DFT results

AgO4I(100) [I-42m] (10.4 Å thick) was studied in PBE+D3, where its ionization potential equals 6.6 eV.
Within DFT-PBEsol, sulfur at the nitrogen position (site 2 of 2) in ScAl5N6 [C2/m] (1/18 substitution) (remark: doubtful) is found to have a net spin moment of the cell of 0.219 μB and a largest spin moment on one atom of 0.055 μB.
Within HSE06@PBE, GaAl3N4(010) [Cm] (7.9 Å thick) is found to have an electron affinity of 3.0 eV.
An atomically thin sheet of CdI2-type magnesium chloride (1L) was studied in PBE0@PBE, where its calculated band gap equals 8.2 eV. Experimentally, bulk MgCl2 (R-3m) has a band gap of 9.2 eV.
Tungsten at the titanium position in TiCoNiAl [P4mm] (doped with 25% tungsten) was studied in DFT-PBE, where its lattice constant a equals 2.766 Å, its lattice constant c equals 6.569 Å, its mean distance from the doped site to its 14 nearest neighbours equals 2.761 Å and its change in volume per atom equals -1.720 %.
CoAuSe4(010) [P21/c] (12.0 Å thick) was studied in DFT-PBE, where its work function equals 5.1 eV.
A (111) film of CaF2 (about 13 Å thick, with H for the outermost F) was studied in DFT-PBE, where its ionization potential equals 6.0 eV.
Within revPBE, LaAlGe [I41md] (remark: doubtful: it includes the strain energy of another functional's geometry) is found to have an energy of formation of -0.7 eV per atom.
The (11-20) surface of PbSiGe2 [R3m] (8.5 Å film) was studied in DFT (LDA) (remark: doubtful), where its work function equals 4.7 eV.
Within DFT-PBE, lautite (CuAsS) is found to have a volume of 20 Å³ per atom. Experiment gives CuAsS (Pnma) a volume of 19.35 Å³/atom (298 K, diffraction).
Within DFT (r2SCAN), ReMoWO9 [P3m1] is found to have a density of states within about 0.4 eV of the Fermi level of 0.141 states/eV per atom.
The (0001) surface of GaAlO3 [R-3] (8.9 Å film) was studied in DFT-PBE, where its ionization potential equals 6.6 eV.